DFT results

r2SCAN+rVV10 gives Ba2MnBi2 in Ibam a formation energy of -0.91 eV per atom.

r2SCANh gives BaLu2S4 in Pnma a formation energy of -2.48 eV per atom.

r2SCAN+U gives Fe5O(OH)3F6 in P1 a formation energy of -1.91 eV per atom.

HSEsol gives RbCuZn3S4 in R3m a formation energy of -0.91 eV per atom.

DFT-r2SCAN gives NaRuO3 in Pnna a formation energy of -1.33 eV per atom.

DFT-PBE predicts that K2(NH3)H2 in Cm has a formation energy of -0.25 eV per atom.

DFT-PBE gives KTaO3 in Pm-3m a formation energy of -2.66 eV per atom. In the lab, KTaO3 (Pm-3m) shows a formation enthalpy of -1408 kJ/mol (perovskite, powder, calorimetry).

DFT-r2SCAN gives Ni8H in Fm-3m a formation energy of 0.03 eV per atom.

r2SCAN+U gives VO in P-6m2 a formation energy of -1.76 eV per atom. In the lab, VO (face-centred cubic, Fm-3m) shows a formation enthalpy of -431.8 kJ/mol (298 K).

DFT-r2SCAN predicts that KSrTe4 in P4/nbm has a formation energy of -1.01 eV per atom.

r2SCAN+rVV10 predicts that Rb2MgHfS4 in I-42m has a formation energy of -1.63 eV per atom.

r2SCAN+rVV10 gives Ta3Ni5Se in P4/nmm a formation energy of -0.34 eV per atom.

DFT-r2SCAN predicts that Na2PbO3 in Immm has a formation energy of -1.44 eV per atom. When Na2PbO3 (phase not stated) is measured, the formation enthalpy is -205 kcal/mol (298 K).

DFT-r2SCAN predicts that Li3Ni4Ge2 in P-3m1 has a formation energy of -0.29 eV per atom.

r2SCAN+rVV10 predicts that CaBr2 in P-3m1 has a formation energy of -2.30 eV per atom. In the lab, CaBr2 (Pnnm) shows a formation enthalpy of -682.8 kJ/mol.

r2SCAN+rVV10 gives alpha-CdSO4 in Pmn21 a formation energy of -1.58 eV per atom. Experimentally, it has a formation enthalpy of -926.17 kJ/mol (298 K).

DFT-r2SCAN gives U2O2Te in P-3m1 a formation energy of -2.67 eV per atom.

r2SCAN+rVV10 predicts that defect chalcopyrite MnGa2Se4 has a formation energy of -0.77 eV per atom.

DFT-PBE gives CsRaInTe3 in Cmcm a formation energy of -1.03 eV per atom.

DFT-r2SCAN gives BaSrTaMoO6 in P4/nmm a formation energy of -2.98 eV per atom.

r2SCAN+rVV10 gives In(OH)3 in Cm a formation energy of -1.33 eV per atom. When In(OH)3 (Im-3) is measured, the formation enthalpy is -895 kJ/mol (298 K).

DFT-r2SCAN predicts that CeOsB4 in Cmmm has a formation energy of -0.59 eV per atom.

DFT-r2SCAN predicts that Mn5Co4B3 in Amm2 has a formation energy of -0.27 eV per atom.

DFT-r2SCAN predicts that CeTi2O6 in C2/c has a formation energy of -3.42 eV per atom. In the lab, CeTi2O6 (C2/m) shows a formation enthalpy of -2949 kJ/mol, or -3.396 eV/atom (298 K, oxide melt drop solution calorimetry).

r2SCAN+rVV10 gives Cs3KBeSe3 in P31c a formation energy of -1.26 eV per atom.

r2SCAN+rVV10 predicts that Rb2BaCrI6 in P21/c has a formation energy of -1.44 eV per atom.

r2SCAN+U gives SrMnCl4 in I41/a a formation energy of -2.22 eV per atom.

DFT-r2SCAN gives Ca2ZrSi4O12 in P21/m a formation energy of -3.27 eV per atom.

DFT-r2SCAN predicts that YMnNi in Imma has a formation energy of -0.23 eV per atom.

DFT-r2SCAN gives RbHo(SO4)2 in P-3m1 a formation energy of -2.26 eV per atom.

DFT-r2SCAN predicts that Ba2PtH4 in I4/mmm has a formation energy of -0.70 eV per atom.

DFT-r2SCAN predicts that K2Ga2Pb in I4/mmm has a formation energy of -0.19 eV per atom.